Calculated properties

1. rhombohedral discandium trisulfide (R-3c): HSE06 calculated min. direct gap 2.801 eV; vs experimental value: Sc2S3 (Fddd): band gap 2.8 eV
2. orthorhombic ordered Mo1.5W0.5N (Pmm2), +2% [001] uniaxial strain: PBEsol V/N 11.9 Å3/atom
3. cubic C2Pd (Pa-3): r2SCAN E_form 1.07 eV per atom
4. rhombohedral INaO6Sr2 (R-3): PBEsol static k value 13.3
5. TiRuCoGa (F-43m): HSE06 lowest zone-center optical phonon frequency (negative if imaginary) 231.9 cm-1
6. hexagonal magnesium boronitride, (0001)-plane biaxial strain: -1.5%: r2SCAN V/N 12.1 Å3/atom; vs experimental value: unstrained Mg3BN3 (P63/mmc): volume 12.46 Å³/atom (diffraction)
7. monoclinic Pd10TaV (C2/m): PBEsol (remark: without LO-TO splitting) highest Γ-point phonon frequency 241 cm-1
8. tetragonal NbO8ScSi2 (I-4): PBEsol incompressibility 234 GPa
9. Ca6AgAuSn4 (I4/mmm): HSE06 calculated VBM–CBM gap 0.00 eV
10. Ru5Ni (P-6m2), on the lattice of Ru5Pt: HISS+SOC calculated VBM–CBM gap 0.00 eV
11. rhombohedral ordered Hg0.4Zn0.6S (R3m): PET-MAD-S 1.6 (machine-learned potential) V/N 22.0 Å3/atom
12. tetragonal LaNRu2Si2 (I4/mmm), -1.5% [110] uniaxial strain: optB88-vdW density of states within about 0.2 eV of the Fermi energy 0.289 states/eV per atom, energy relative to the unstrained structure 2.194 meV/atom, σ_uniaxial (tensile > 0) -2.753 GPa
13. trigonal ordered GaAs0.75Sb0.25 (P3m1): B1WC calculated min. direct gap 0.223 eV; vs experimental value: GaAs0.75Sb0.25 (alloy, F-43m): band gap 1.08 eV (film, 300 K, photoemission)
14. tetragonal AgGa2Zr (P4/mmm): r2SCAN+SOC (remark: doubtful) mean Fermi velocity ⟨vF⟩ 6.793 10⁵ m/s
15. trigonal Au2BaMgSi2 (P-3m1): LDA density of states within about 0.2 eV of the Fermi energy 0.420 states/eV per atom
16. CaMgAsO4F (C2/c), at 12 GPa: r2SCAN V/N 10.9 Å3/atom; vs experimental value: CaMgAsO4F (C2/c) at ambient pressure: volume 12.11 Å³/atom (diffraction)